Simulation summary

When hexagonal WN₂ (P-6m2) is calculated with r²SCAN, the theoretical band gap is 1.2 eV.
When cotunnite-type CaH₂ (Pnma) is calculated with r²SCAN+rVV10, the theoretical band gap is 3.5 eV.
When Ga2Al2SeS5 (Pmc21) is calculated with HSE06, the theoretical band gap is 3.2 eV.
We ran r²SCAN on tetragonal K₃W₂Co₄As₆ (I-4m2) and found that its theoretical band gap is 0.0 eV.
In experiments on LiCl (Fm-3m), the band gap is 9.5 eV (approximate, exciton absorption not clearly separated, optical absorption). When LiCl (P63mc) is calculated with DD-RSH-CAM, the theoretical band gap is 9.8 eV.
Experiment gives CdCl2 (R-3m) a band gap of 6.4 eV (single crystal, near-normal-incidence reflectance). We ran HSE06 on rhombohedral CdCl₂ (R-3m) and found that its theoretical band gap is 4.9 eV.
When trigonal SrTaSbO₆ (P312) is calculated with HSE06, the theoretical band gap is 4.7 eV.
When lanarkite (Pb₂O(SO₄)) is calculated with HSE06, the theoretical band gap is 4.3 eV.